DFT results

According to r²SCAN+rVV10, Sr2BN2(N3) [R-3m] has a mean atomic volume of 18 Å³ per atom.

At the r²SCAN+U level, VO2 [Pbca] shows a mean atomic volume of 10 Å³ per atom. Experimentally, VO2 (P21/c) has a volume of 9.79 Å³/atom (diffraction).

According to r2SCAN, PdNiLiF6 [P42nm] has a mean atomic volume of 11 Å³ per atom.

At the r2SCAN level, MnK2As [P4/nmm] shows a mean atomic volume of 39 Å³ per atom.

At the r2SCAN level, Hf2Mo3Re [P63/mmc] shows a mean atomic volume of 18 Å³ per atom.

According to PBE, TiLi2Cs2Te4 [P42/mcm] has a mean atomic volume of 38 Å³ per atom.

At the r²SCAN+rVV10 level, U2PbO4F4 [C2/m] shows a mean atomic volume of 16 Å³ per atom.

According to r2SCAN, RbIO4 (rubidium metaperiodate) [I41/amd] has a mean atomic volume of 22 Å³ per atom. Measurements on RbIO4 (I41/a) find a volume of 19.04 Å³/atom (diffraction).

According to r2SCAN, In3DyS6 [I41/amd] (nonmagnetic calculation) has a mean atomic volume of 25 Å³ per atom.

According to r2SCAN, SnPbTe2 [R-3m] has a mean atomic volume of 34 Å³ per atom.

According to PBE, LiZnN [F-43m] has a mean atomic volume of 10 Å³ per atom. Measurements on it find a volume of 9.67 Å³/atom (diffraction).

At the r²SCAN+U level, LiCrTiO4 (lithium chromium titanium oxide) [P4122] shows a mean atomic volume of 10 Å³ per atom.